DFT-PBEsol gives tetragonal CuTa2W (P4/mmm) a direction-averaged ρλ of 8.652 10⁻¹⁶ Ω m², a product of resistivity and electron mean free path in the ab plane of 9.247 10⁻¹⁶ Ω m², a c-axis resistivity–mean free path product of 7.666 10⁻¹⁶ Ω m², a Poisson's ratio νH in the Hill approximation of 0.356, an aggregate compressional wave velocity VP of 4.451 km/s and a speed of sound (shear waves, polycrystal) of 2.104 km/s.

DFT-PBEsol gives tetragonal GeIrRuV (P4mm) a direction-averaged ρλ of 7.375 10⁻¹⁶ Ω m², a product of resistivity and electron mean free path in the ab plane of 7.346 10⁻¹⁶ Ω m², a c-axis resistivity–mean free path product of 7.434 10⁻¹⁶ Ω m², a Poisson's ratio νH in the Hill approximation of 0.350, an aggregate compressional wave velocity VP of 5.419 km/s and a speed of sound (shear waves, polycrystal) of 2.602 km/s.

DFT-PBEsol gives hexagonal AuPd2Sn (P-6m2) (remark: doubtful: it relaxed to a cell whose proportions differ from the given one's by over 8%) a direction-averaged ρλ of 13.38 10⁻¹⁶ Ω m², a product of resistivity and electron mean free path in the ab plane of 13.00 10⁻¹⁶ Ω m², a c-axis resistivity–mean free path product of 14.24 10⁻¹⁶ Ω m² and a Poisson's ratio νH in the Hill approximation of 0.407.

DFT-r2SCAN gives RuIrPtCu (P3m1) a direction-averaged ρλ of 6.221 10⁻¹⁶ Ω m², a product of resistivity and electron mean free path in the ab plane of 5.263 10⁻¹⁶ Ω m², a c-axis resistivity–mean free path product of 9.780 10⁻¹⁶ Ω m², a Poisson's ratio νH in the Hill approximation of 0.330, an aggregate compressional wave velocity VP of 4.941 km/s and a speed of sound (shear waves, polycrystal) of 2.490 km/s.

DFT-PBEsol gives tetragonal Cu2PtW (P4/mmm) a direction-averaged ρλ of 6.830 10⁻¹⁶ Ω m², a product of resistivity and electron mean free path in the ab plane of 5.501 10⁻¹⁶ Ω m², a c-axis resistivity–mean free path product of 13.23 10⁻¹⁶ Ω m², a Poisson's ratio νH in the Hill approximation of 0.425, an aggregate compressional wave velocity VP of 4.210 km/s and a speed of sound (shear waves, polycrystal) of 1.520 km/s.

DFT-r2SCAN gives trigonal CNNbTi (P3m1) a direction-averaged ρλ of 12.99 10⁻¹⁶ Ω m², a product of resistivity and electron mean free path in the ab plane of 13.95 10⁻¹⁶ Ω m², a c-axis resistivity–mean free path product of 11.42 10⁻¹⁶ Ω m², a Poisson's ratio νH in the Hill approximation of 0.252, an aggregate compressional wave velocity VP of 8.784 km/s and a speed of sound (shear waves, polycrystal) of 5.059 km/s. Experiment gives CNNbTi (alloy, Fm-3m) a Poisson's ratio of 0.22 (sound velocity).

DFT-PBEsol gives TiIrAl (I4mm) a direction-averaged ρλ of 14.79 10⁻¹⁶ Ω m², a product of resistivity and electron mean free path in the ab plane of 15.33 10⁻¹⁶ Ω m², a c-axis resistivity–mean free path product of 13.83 10⁻¹⁶ Ω m², a Poisson's ratio νH in the Hill approximation of 0.303, an aggregate compressional wave velocity VP of 5.311 km/s and a speed of sound (shear waves, polycrystal) of 2.824 km/s.

DFT-r2SCAN gives trigonal AuCuSn2 (P-3m1) a direction-averaged ρλ of 9.947 10⁻¹⁶ Ω m², a product of resistivity and electron mean free path in the ab plane of 9.192 10⁻¹⁶ Ω m², a c-axis resistivity–mean free path product of 11.90 10⁻¹⁶ Ω m², a Poisson's ratio νH in the Hill approximation of 0.340, an aggregate compressional wave velocity VP of 3.636 km/s and a speed of sound (shear waves, polycrystal) of 1.791 km/s.

DFT-PBEsol gives TiTaAl2 (I4/mmm) a direction-averaged ρλ of 10.39 10⁻¹⁶ Ω m², a product of resistivity and electron mean free path in the ab plane of 10.50 10⁻¹⁶ Ω m², a c-axis resistivity–mean free path product of 10.19 10⁻¹⁶ Ω m² and a Poisson's ratio νH in the Hill approximation of 0.282.

DFT-PBEsol gives trigonal NTaV (P3m1) a direction-averaged ρλ of 10.12 10⁻¹⁶ Ω m², a product of resistivity and electron mean free path in the ab plane of 10.48 10⁻¹⁶ Ω m², a c-axis resistivity–mean free path product of 9.459 10⁻¹⁶ Ω m², a Poisson's ratio νH in the Hill approximation of 0.277, an aggregate compressional wave velocity VP of 6.262 km/s and a speed of sound (shear waves, polycrystal) of 3.476 km/s.

DFT-PBEsol predicts that tetragonal Al2CuRh (P4/mmm) has a direction-averaged ρλ of 11.33 10⁻¹⁶ Ω m², a product of resistivity and electron mean free path in the ab plane of 15.13 10⁻¹⁶ Ω m², a c-axis resistivity–mean free path product of 7.543 10⁻¹⁶ Ω m², a Poisson's ratio νH in the Hill approximation of 0.309, an aggregate compressional wave velocity VP of 6.137 km/s and a speed of sound (shear waves, polycrystal) of 3.228 km/s.

DFT-r2SCAN gives TiMo3 (P4/mmm) a direction-averaged ρλ of 7.101 10⁻¹⁶ Ω m², a product of resistivity and electron mean free path in the ab plane of 6.562 10⁻¹⁶ Ω m², a c-axis resistivity–mean free path product of 8.499 10⁻¹⁶ Ω m², a Poisson's ratio νH in the Hill approximation of 0.321, an aggregate compressional wave velocity VP of 6.203 km/s and a speed of sound (shear waves, polycrystal) of 3.183 km/s.

DFT-r2SCAN predicts that hexagonal AlBaSi (P-6m2) has a direction-averaged ρλ of 22.68 10⁻¹⁶ Ω m², a product of resistivity and electron mean free path in the ab plane of 18.09 10⁻¹⁶ Ω m², a c-axis resistivity–mean free path product of 46.09 10⁻¹⁶ Ω m², a Poisson's ratio νH in the Hill approximation of 0.189, an aggregate compressional wave velocity VP of 5.250 km/s and a speed of sound (shear waves, polycrystal) of 3.251 km/s.

DFT-r2SCAN gives trigonal AgCuIrRh (P3m1) a direction-averaged ρλ of 7.832 10⁻¹⁶ Ω m², a product of resistivity and electron mean free path in the ab plane of 6.911 10⁻¹⁶ Ω m², a c-axis resistivity–mean free path product of 10.68 10⁻¹⁶ Ω m², a Poisson's ratio νH in the Hill approximation of 0.334, an aggregate compressional wave velocity VP of 4.704 km/s and a speed of sound (shear waves, polycrystal) of 2.347 km/s.

DFT-PBEsol predicts that Ti2RuAl (P4/mmm) has a direction-averaged ρλ of 11.11 10⁻¹⁶ Ω m², a product of resistivity and electron mean free path in the ab plane of 9.719 10⁻¹⁶ Ω m², a c-axis resistivity–mean free path product of 15.56 10⁻¹⁶ Ω m², a Poisson's ratio νH in the Hill approximation of 0.350, an aggregate compressional wave velocity VP of 6.101 km/s and a speed of sound (shear waves, polycrystal) of 2.934 km/s.

DFT-PBEsol predicts that trigonal AlMoN2 (P3m1) has a direction-averaged ρλ of 10.64 10⁻¹⁶ Ω m², a product of resistivity and electron mean free path in the ab plane of 11.89 10⁻¹⁶ Ω m², a c-axis resistivity–mean free path product of 8.792 10⁻¹⁶ Ω m², a Poisson's ratio νH in the Hill approximation of 0.344, an aggregate compressional wave velocity VP of 7.632 km/s and a speed of sound (shear waves, polycrystal) of 3.718 km/s.

DFT-PBEsol predicts that trigonal CMoNbSi (P3m1) has a direction-averaged ρλ of 11.79 10⁻¹⁶ Ω m², a product of resistivity and electron mean free path in the ab plane of 12.20 10⁻¹⁶ Ω m², a c-axis resistivity–mean free path product of 11.05 10⁻¹⁶ Ω m² and a Poisson's ratio νH in the Hill approximation of 0.355.

DFT-PBEsol gives tetragonal Ge2HfTi (P4/mmm) a direction-averaged ρλ of 33.58 10⁻¹⁶ Ω m², a product of resistivity and electron mean free path in the ab plane of 33.56 10⁻¹⁶ Ω m², a c-axis resistivity–mean free path product of 33.60 10⁻¹⁶ Ω m² and a Poisson's ratio νH in the Hill approximation of 0.349.

DFT-PBEsol predicts that tetragonal Al2CuIr (P4/mmm) has a direction-averaged ρλ of 9.630 10⁻¹⁶ Ω m², a product of resistivity and electron mean free path in the ab plane of 8.366 10⁻¹⁶ Ω m², a c-axis resistivity–mean free path product of 13.80 10⁻¹⁶ Ω m², a Poisson's ratio νH in the Hill approximation of 0.388, an aggregate compressional wave velocity VP of 5.046 km/s and a speed of sound (shear waves, polycrystal) of 2.162 km/s.

DFT-PBEsol predicts that trigonal CHfMoO (P3m1) has a direction-averaged ρλ of 22.80 10⁻¹⁶ Ω m², a product of resistivity and electron mean free path in the ab plane of 16.65 10⁻¹⁶ Ω m², a c-axis resistivity–mean free path product of 87.34 10⁻¹⁶ Ω m², a Poisson's ratio νH in the Hill approximation of 0.293, an aggregate compressional wave velocity VP of 6.217 km/s and a speed of sound (shear waves, polycrystal) of 3.366 km/s.

DFT-PBEsol gives trigonal NTaW (P3m1) a direction-averaged ρλ of 6.356 10⁻¹⁶ Ω m², a product of resistivity and electron mean free path in the ab plane of 6.936 10⁻¹⁶ Ω m², a c-axis resistivity–mean free path product of 5.446 10⁻¹⁶ Ω m², a Poisson's ratio νH in the Hill approximation of 0.354, an aggregate compressional wave velocity VP of 5.220 km/s and a speed of sound (shear waves, polycrystal) of 2.478 km/s.

DFT-PBEsol predicts that WNbCSi (P3m1) has a direction-averaged ρλ of 11.89 10⁻¹⁶ Ω m², a product of resistivity and electron mean free path in the ab plane of 12.40 10⁻¹⁶ Ω m², a c-axis resistivity–mean free path product of 11.00 10⁻¹⁶ Ω m², a Poisson's ratio νH in the Hill approximation of 0.329, an aggregate compressional wave velocity VP of 6.155 km/s and a speed of sound (shear waves, polycrystal) of 3.107 km/s.

DFT-PBEsol predicts that hexagonal close-packed Ti has a direction-averaged ρλ of 11.42 10⁻¹⁶ Ω m², a product of resistivity and electron mean free path in the ab plane of 12.39 10⁻¹⁶ Ω m², a c-axis resistivity–mean free path product of 9.872 10⁻¹⁶ Ω m², a Poisson's ratio νH in the Hill approximation of 0.332, an aggregate compressional wave velocity VP of 6.150 km/s and a speed of sound (shear waves, polycrystal) of 3.086 km/s. When it is measured, the Poisson's ratio is 0.33 (hcp), the longitudinal speed of sound is 6100 m/s (typical value) and the transverse speed of sound is 3.12 km/s.

DFT-r2SCAN gives trigonal CuGaNi (P3m1) a direction-averaged ρλ of 8.649 10⁻¹⁶ Ω m², a product of resistivity and electron mean free path in the ab plane of 8.573 10⁻¹⁶ Ω m², a c-axis resistivity–mean free path product of 8.805 10⁻¹⁶ Ω m², a Poisson's ratio νH in the Hill approximation of 0.361, an aggregate compressional wave velocity VP of 4.891 km/s and a speed of sound (shear waves, polycrystal) of 2.281 km/s.